DFT results

We ran optB88-vdW on InNb3 (P4/mmm, tetragonal) and found that its atomic volume is 19 A^3/atom. When InNb3 (Pm-3n) is measured, the volume is 18.64 Å³/atom (diffraction).
We ran PET-OMat-S (machine-learned potential) on ordered AlP0.25As0.5Sb0.25 (I-4, tetragonal) and found that its atomic volume is 24 A^3/atom.
We ran GGA-PBEsol on NiIr2Si2 (C2/m) and found that its atomic volume is 13 A^3/atom.
We ran GGA-PBEsol on NiCo3Mo4Ge4 (Pm, monoclinic) and found that its atomic volume is 13 A^3/atom.